We ran HSE06 on β-Lu2Si2O7 (at 4.5 GPa) and found that its calculated smallest direct gap is 6.610 eV and its hole mass (harmonic mean over directions) is 2.392 m_e. Measurements on Lu2Si2O7 (C2/m) at ambient pressure find an optical gap of 7.15 eV (10 K, exciton peak in synchrotron VUV luminescence excitation). We ran SevenNet-0+D3(BJ) (machine-learned potential) on C4H6O in C2/c (remark: doubtful: it relaxed to a cell whose proportions differ from the given one's by over 8%) and found that its energy of formation is -0.3 eV per atom. We ran MACE-MPA-0 (machine-learned potential) on Sc4SnTe3 in Pm-3m (using the Sc4GeTe3 cell parameters) and found that its bulk modulus is 70 GPa. When C5H5NSe3 in P-1 is calculated with rVV10, the energy of formation is 0.1 eV per atom. We ran MACE-MPA-0 (machine-learned potential) on Sr2NbO4 in I4/mmm (remark: without LO-TO splitting) and found that its top optical phonon is 556 cm⁻¹. When BaTiRuO6 in P-31m (at 1.5 GPa) is calculated with r2SCAN, the calculated band gap is 0.0 eV. We ran HSE06 on CoSb2O6 in P-31m and found that its largest spin moment on one atom is 2.762 μB. As measured, CoSb2O6 (P42/mnm) has an ordered moment of 3.3 μB (powder, for Co, neutron diffraction). When CoIn2 in Fddd (-0.75% uniaxial strain along [001]) is calculated with PBEsol, the volume is 18 Å³ per atom. Measurements on unstrained CoIn2 (Fddd) find a volume of 18.46 Å³/atom (diffraction).